Calculated properties

Task: estimate the HSE06@PBE result for Ga3InO6 (space group Cm).
Answer: calculated largest energy gap near the Fermi level 3.285 eV and calculated E_LUMO − E_HOMO 3.285 eV
Experimentally, (In0.25Ga0.75)2O3 (alloy) has a band gap of 4.55 eV (film).

Q: What does LDA give for Cl substituting for Br in Cs2SnBr2I4 (space group I4/mmm) (1 in 8) (remark: doubtful)?
A: The calculated largest energy gap near the Fermi level is 1.778 eV.
Measurements on Cs2SnBr2I4 (alloy, Fm-3m) find an optical gap of 1.4 eV (film, UV-vis-NIR absorption edge).

Task: estimate the r2SCAN result for a neutral vacancy on the K sublattice (VK) in potassium tetrachloropalladate(II) (space group P4/mmm) (28-atom cell).
Answer: calculated largest energy gap near the Fermi level 1.748 eV and calculated E_LUMO − E_HOMO 0.000 eV
Measurements on undoped K2PdCl4 (P4/mmm) find an optical gap of 1.83 eV (single crystal, 8 K, optical absorption).

Task: estimate the PBE result for a neutral vacancy on the P sublattice (VP) (next to 1 Al and 3 Ga) in AlGa3P4 (space group Amm2) (32-atom cell) (remark: doubtful: the moment doesn't fit the electron count, so bands are partly filled on this k-mesh).
Answer: calculated largest energy gap near the Fermi level 0.673 eV and calculated E_LUMO − E_HOMO 0.000 eV